Computed values

Formula  Space group  Case  observed  Theory  Volume [Å³ per atom]
rhombohedral H<sub>3</sub>Cu<sub>2</sub>O<sub>3</sub>Cl  R-3m  (10-10)-plane biaxial strain: +1.6%  unstrained H3Cu2O3Cl (R-3m): volume = 10.50 Å³/atom (diffraction)  MACE-MPA-0 (machine-learned potential)  11.2
trigonal dititanium carbide  R-3m  (10-10)-plane biaxial strain: -1.5%  -  DFT (PBE)  13.0
tetragonal CaPb<sub>2</sub>Zr<sub>3</sub>O<sub>9</sub>  P4mm  -  -  DFT (PBEsol)  14.3
orthorhombic CuS<sub>2</sub> (copper disulphide)  Pnnm  -  CuS2 (P21): volume = 15.46 Å³/atom (293 K, diffraction)  DFT (PBE)  16.7
D0a NbNi<sub>3</sub>  -  (010)-plane biaxial strain: -1.2%  unstrained NbNi3 (Pmmn): volume = 12.44 Å³/atom (diffraction)  r2SCAN meta-GGA  11.9
trigonal Sn<sub>2</sub>Ge<sub>2</sub>S<sub>7</sub>Se  P3m1  -  -  PET-OMAD-S+D3(BJ) (machine-learned potential)  19.8
Al2AsSb  R3m  -1% biaxial strain in the (11-20) plane  -  DFT (PBE)  26.4
orthorhombic MnPdCoNi<sub>5</sub>  Pmm2  -  -  MACE-MPA-0 (machine-learned potential)  11.8